Calculated properties

Compound & Space group & Method & Atomic volume [Å3/atom] & experimental value \\
\hline
AgRh2Ir3Sb4Te8 & P-3 & r²SCAN+rVV10 & 23.0 & - \\
monoclinic Mg$_{5}$Al$_{7}$O$_{16}$ (magnesium aluminum oxide) & No. 10 & r2SCAN & 9.6 & - \\
LiSiB & P63mc & r2SCAN & 10.3 & - \\
TiMo2N2 & R-3m & vdW-DF-cx & 10.9 & - \\
orthorhombic Y-Ga-Pb compound Y$_{5}$Ga$_{2}$Pb$_{13}$ & No. 25 & r2SCAN & 28.0 & - \\
monoclinic Sn$_{2}$TiCd$_{9}$Na$_{6}$O$_{18}$ & No. 5 & HSE06 & 12.5 & - \\
orthorhombic Sn$_{5}$SeS$_{4}$ & No. 36 & r2SCAN & 26.4 & - \\
PbCrO4 & I41/a & r2SCAN & 14.0 & PbCrO4 (P21/c): volume = 14.67 Å³/atom (diffraction) \\
cubic Ta-Mn compound TaMn$_{2}$ & No. 227 & r2SCAN & 13.8 & TaMn2 (P63/mmc): volume = 13.26 Å³/atom (diffraction) \\
BaSi(PO4)2 & C2/m & r2SCAN & 12.5 & - \\
orthorhombic U-Ti-Mo-Ru compound U$_{8}$TiMo$_{2}$Ru & No. 47 & LDA & 17.1 & - \\
Ti3CN2 & C2/m & r2SCAN & 9.7 & - \\
rhombohedral LiAgSe (lithium silver selenide) & No. 166 & r²SCAN+D4 & 19.9 & - \\
Ni3BeZn2 & P-3m1 & r2SCAN & 10.8 & - \\
tetragonal Ba$_{3}$BO$_{4}$F & No. 140 & r2SCAN & 15.2 & - \\
TlSbS2 & C2/c & r2SCAN & 28.4 & TlSbS2 (P-1): volume = 26.66 Å³/atom (diffraction) \\
orthorhombic AlCdAgTeSe$_{2}$ & No. 20 & r2SCAN & 28.0 & - \\
monoclinic Ca$_{2}$TaNbN$_{4}$ (calcium tantalum niobium nitride) & No. 10 & r2SCAN & 12.1 & - \\
LiTiO2 & Fd-3m & r2SCAN & 9.0 & - \\
cubic Ta$_{3}$Be$_{2}$GaC (tantalum beryllium gallium carbide) & No. 227 & PBEsol & 12.9 & - \\
monoclinic BiTaO$_{4}$ (bismuth tantalum oxide) & No. 15 & r²SCAN+rVV10 & 13.7 & BiTaO4 (Pnna): volume = 13.72 Å³/atom (diffraction) \\
orthorhombic HfTi$_{2}$O$_{6}$ (hafnium titanium oxide) & No. 60 & r2SCAN & 10.5 & - \\
cubic Ti-Ta-Re compound Ti$_{3}$TaRe$_{4}$ & No. 229 & r2SCAN & 15.3 & - \\
orthorhombic Ba$_{2}$SiO$_{4}$ & No. 62 & r2SCAN & 16.0 & volume = 15.84 Å³/atom (diffraction) \\